First-principles data

crystal & space group & case & functional & remark & result & experiment \\
\hline
orthorhombic Si$_5$C$_3$Ge$_2$ & Imm2, #44 & - & PET-MAD-S 1.6 (machine-learned potential) & - & min. optical phonon freq. at Γ (imag. as negative) 115.9 cm^-1 & - \\
monoclinic AgInCuSn & Pm, #6 & -3% uniaxial strain along [001], other dimensions held & DFT-PBEsol & - & near-Fermi-level density of states (DOS, window half-width ≈ 0.2 eV) 0.337 states/eV per atom; E$_{strain}$ 5.667 meV per atom; uniaxial stress (tension positive) -2.931 GPa & - \\
LiNbO3-type MgSiO$_3$ & - & -2.4% uniaxial strain along [1-100] & revPBE & - & E$_{strain}$ 6.289 meV per atom; uniaxial stress (tension positive) -9.277 GPa & - \\
ilmenite ZnSnO$_3$ & - & - & DFT-PBEsol & - & cell volume per atom 11.4 Å^3/atom & - \\
C15 ScAl$_2$ & - & at 9 GPa & DFT-PBEsol & - & near-Fermi-level density of states (DOS, window half-width ≈ 0.2 eV) 0.586 states/eV per atom; T$_m$ 2070 K & ScAl2 (Fd-3m) at ambient pressure: melting point = 1693 K \\
orthorhombic GaSc$_5$N$_6$ & Amm2, #38 & -1.5% biaxial strain in the (001) plane & DFT-HSE06 & - & calculated minimum direct band gap 2.662 eV & - \\
GdGaO3 & C2/m & - & SevenNet-l3i5 (machine-learned potential) & - & cell volume per atom 13.3 Å^3/atom & - \\
rhombohedral Si$_4$GeSn$_3$ & R3m, #160 & - & GFN1-xTB (tight binding) & - & cell volume per atom 26.0 Å^3/atom & - \\
monoclinic GaTaSe$_4$ & P2/m, #10 & - & MACE-MPA-0 (machine-learned potential) & doubtful: it includes the strain energy of another functional's geometry & formation energy from the elements -0.55 eV/atom & - \\
R8 Ge & - & - & DFT-r2SCAN & - & near-Fermi-level density of states (DOS, window half-width ≈ 0.2 eV) 0.096 states/eV per atom & - \\
Au2SO4 & - & sheet & DFT-PBE & doubtful & lattice parameter a 5.209 Å & - \\
GeSi2 & P3m1 & -1% uniaxial strain along [0001] & PW91 & - & calculated minimum direct band gap 1.005 eV & - \\
trigonal HfZrN$_2$ & P3m1, #156 & - & PET-OMat-S (machine-learned potential) & - & transverse acoustic velocity v$_T$ in polycrystalline form 3.581 km s⁻¹; Debye temperature (elastic) 519.6 K & - \\
hexagonal CdS & P6$_3$mc, #186 & on the lattice of CdSe & MACE-MPA-0+D3(BJ) (machine-learned potential) & - & min. optical phonon freq. at Γ (imag. as negative) 44.24 cm^-1 & - \\
rhombohedral Al4C3 & R-3m & - & PW91 & doubtful: it includes the strain energy of another functional's geometry & formation energy from the elements -0.20 eV/atom & formation enthalpy = -209 kJ/mol (298 K) \\
Cs2AgLaCl6 & Fm-3m & - & RPBE & - & K$_0$ 21 GPa & - \\
chalcopyrite MgSiAs$_2$ & I$\bar{4}$2d, #122 & - & DFT-r2SCAN & - & density 3.592 g/cm^3; avg. NN distance r$_{NN}$ 2.424 Å; lattice parameter a 5.912 Å; unit-cell edge length c 10.70 Å; average Mg-site bond length (4 nearest neighbors) 2.615 Å & a = 5.908, c = 10.6 Å \\
tetragonal Cr$_2$Fe$_2$C & P4/mmm, #123 & +1% uniaxial strain along [001] & rev-vdW-DF2 & doubtful & calculated energy gap 0.00 eV & - \\
trigonal AuSbSn$_2$ & P$\bar{3}$m1, #164 & - & DFT-PBE & - & formation energy from the elements -0.04 eV/atom & - \\
tetragonal MgSn$_5$O$_6$ & P4mm, #99 & +1.5% biaxial strain in the (001) plane & PBE+D3(BJ) & - & cell volume per atom 17.6 Å^3/atom & - \\
AgIn & P4/mmm & +3.6% biaxial strain in the (001) plane & DFT (LDA) & doubtful & Fermi velocity averaged over the Fermi surface 11.11 10⁵ m/s; E$_{strain}$ 14.29 meV per atom & - \\
hexagonal Ni$_2$AgIn & P$\bar{6}$m2, #187 & +1.5% biaxial strain in the (0001) plane & MACE-MPA-0 (machine-learned potential) & - & E$_{strain}$ 3.120 meV per atom; half-trace of the in-plane stress tensor (compression negative) 1.950 GPa & - \\
rhombohedral Y$_2$Zn$_{17}$ & R$\bar{3}$m, #166 & +2.4% uniaxial strain along [0001], other dimensions held & DFT-PBEsol & - & avg. NN distance r$_{NN}$ 2.611 Å; distance from yttrium to the closest atom in its first coordination shell 3.099 Å; largest Y–ligand distance in the first coordination shell 3.430 Å & - \\
SnGe6Pb & Pm & +2% biaxial strain in the (100) plane, other dimensions held & DFT-PBE & - & E$_{strain}$ 7.306 meV per atom; half-trace of the in-plane stress tensor (compression negative) 2.138 GPa & - \\